Calculated properties

Crystal, Symmetry, measured, Functional, V/N [Å3/atom]
Mn2O3(SeO4), P-3, -, r2SCAN+U+rVV10, 12.1
In12Ga11Sn2P23, Pmm2, -, r2SCANh, 23.4
rhombohedral CoIr, R-3m, -, r2SCAN, 12.8
orthorhombic La2CuAu3, Imm2, -, r2SCAN, 23.5
rhombohedral Co2TeO6, R-3, -, r2SCAN+U+rVV10, 10.8
TiInB, P-6m2, -, r2SCAN, 15.1
orthorhombic BaCu10MnSb4S13, Fmm2, -, r2SCAN, 20.3
orthorhombic La2AcNi6B6C3, Fmmm, -, r2SCAN, 11.9
triclinic CoNi3Pt2, P-1, -, r2SCAN, 12.5
trigonal Sc3MgB4H, P3m1, -, r2SCAN, 12.1
trigonal Ba2Sr4Cd3Mo3O18, P-3, -, r2SCAN+rVV10, 13.8
wurtzite GeSi, P63mc, -, r2SCAN, 21.3
Y6N7, P4/mmm, -, r2SCAN, 14.2
BiRhO, P4/nmm, -, r2SCAN+rVV10, 16.4
hexagonal Hf4Pb2C3, P-6m2, -, r2SCAN, 17.0
orthorhombic MgCdTe2, Pna21, -, r2SCAN+rVV10, 34.0
tetragonal PbMn2Ti3O12, P-421m, -, r2SCAN+U, 10.6
Ba2Ge3Si, Imm2, -, r2SCAN+rVV10, 27.1
marcasite-type osmium ditelluride, -, OsTe2 (Pa-3): volume = 21.81 Å³/atom (diffraction), rev-vdW-DF2, 23.4
hexagonal V2Mn3As3, P63/mcm, -, r2SCAN+rVV10, 14.9
Al3VO6, R3, -, r2SCAN+U, 8.9
CdSnAs2, Pbam, -, r2SCAN+rVV10, 28.3
monoclinic Sr7Mg5Cd12As16, Cm, -, r2SCAN, 25.3
Mg3Pt5B, P-62m, -, r2SCAN, 14.6
triclinic Ca7BeMn8Te8O48, P1, -, r2SCAN+U, 12.1
BaLu2Te4, Pnma, "volume = 33.78 Å³/atom (293 K, diffraction)", HSEsol, 33.4
cubic Mg4Rh7As6, Im-3m, volume = 15.43 Å³/atom (diffraction), r2SCAN, 15.5
Mg15GaTe16, C2/m, -, r2SCAN, 34.0
Ni5Si3, P-1, -, r2SCAN, 11.1
MgCu4In, F-43m, -, r2SCAN, 14.2
cubic Th3Pd3Sb4, I-43d, -, r2SCAN, 24.4
monoclinic Ca7BiGa16Se16S16, P2, -, r2SCANh, 24.2